DFT results

Crystal, Symmetry, Case, Theory, Remark, Result, experimental value
TiS3, P21/m, -, DFT-HSE06, -, theoretical widest band gap in the vicinity of the Fermi level 1.131 eV; theoretical E_LUMO − E_HOMO 1.131 eV, optical gap = 1.0 eV (rounded literature value)
Ti7Al, #225, "neutral aluminum on the titanium site (AlTi) (next to 2 Al and 10 Ti), supercell of 32 atoms, under titanium-rich conditions", DFT-r2SCAN, -, E_f -0.26 eV, -
YSc2Te4, -, "(001) film, ca. 13 Å thick, in the ordered crystal's own setting", DFT-r2SCAN, -, E_vac − EF 4.65 eV, -
CsClF2, C2/m, "Se substituting for Cl, 1 in 8", DFT-HSE06, -, theoretical widest band gap in the vicinity of the Fermi level 2.100 eV; theoretical E_LUMO − E_HOMO 1.750 eV; net magnetic moment of the simulation cell (spin only) 1 μB; largest atomic spin magnetic moment 0.352 μB, -
IrPt2, #164, "(10-10) facet, 7.2 Å thick", MS0, -, E_vac − EF 5.67 eV, -
SrMg2PtSi, #107, "(100) facet, 6.6 Å thick", DFT-PBEsol, -, surface energy per unit area 1.10 J/m², -
Sc2C, #164, "antimony dopant on a scandium site (SbSc), on 1 of 18 sublattice sites", vdW-DF2, doubtful: it includes the strain energy of another functional's geometry, energy of substitution 1.99 eV, -
YWC2, #62, "sulfur dopant on a carbon site (SC) (next to 2 W), on 1 of 16 sublattice sites", DFT-HSE06, -, "near-Fermi-level density of states (DOS, window half-width ≈ 0.4 eV) 0.247 states/eV per atom", -
CrSeBr, #59, -, rVV10, -, magnetic moment 1.00 Bohr magnetons per atom, -
WMoGe2Si2, #38, "(010) facet, 4.6 Å thick", HISS, doubtful, "near-Fermi-level density of states (DOS, window half-width ≈ 0.2 eV) 0.367 states/eV per atom", -
CaZnPH, R-3m, "neutral H vacancy, 32-atom cell", DFT-HSE06, -, theoretical E_LUMO − E_HOMO 0.574 eV; net magnetic moment of the simulation cell (spin only) 1 μB; largest atomic spin magnetic moment 0.109 μB, -
IrIn3, Pnma, "(110) surface, 5.5 Å film", DFT-PBEsol, -, E_vac − EF 4.34 eV, -
Sc6C2PSe3, P-1, -, DFT-r2SCAN, -, "near-Fermi-level density of states (DOS, window half-width ≈ 0.4 eV) 0.229 states/eV per atom", -
Sc5GeTe5, #2, "bromine dopant on a tellurium site (BrTe) (site 3 of 3), on 1 of 15 sublattice sites", PET-OMAD-S (machine-learned potential), -, energy of substitution -0.27 eV, -
SrGeF6, #225, "(001) facet, 12.6 Å thick", WC, -, theoretical Eg 5.73 eV, -
RbBeF3, P212121, "(001) surface, 18.8 Å film", DFT-PBEsol, -, ionisation energy 7.36 eV, -
Ba2Au3Zn4Ge, #115, -, DFT-HSE06, -, E_form -0.45 eV per atom, -
SrPdAgAs2, #129, -, DFT-PBEsol, -, elastic stiffness coefficient c33 129.1 GPa; elastic stiffness coefficient c44 37.30 GPa; polycrystalline Poisson's ratio ν (Hill average) 0.346; vL (polycrystal) 4.148 km s⁻¹; transverse wave speed cT in a polycrystalline solid 2.014 km s⁻¹; Debye temperature derived from elastic moduli 246.7 K, -
Y2ZrIr3, #194, "(10-10) facet, 14.6 Å thick", DFT-HSE06, doubtful: it includes the strain energy of another functional's geometry, surface energy per unit area 1.89 J/m², -
TiRuCoAl, F-43m, "(110) surface, 4.2 Å film", r2SCAN+rVV10, "doubtful: the k-mesh, or the interpolation on it, may be too coarse", "near-Fermi-level density of states (DOS, window half-width ≈ 0.2 eV) 0.691 states/eV per atom", -
YPt2In, #11, "(010) facet, 8.7 Å thick", PET-MAD-S 1.6 (machine-learned potential), -, surface energy per unit area 1.37 J/m², -
FrK2NbO4, #121, "(100) facet, 13.0 Å thick", DFT-r2SCAN, -, electron affinity (EA) 1.98 eV, -
IrBiTe, #198, "(001) facet, 9.8 Å thick", HSE12, -, ionisation energy 4.97 eV, -
MoPt4, #139, "(110) facet, 5.8 Å thick", v2-sregTM, -, E_vac − EF 5.25 eV, -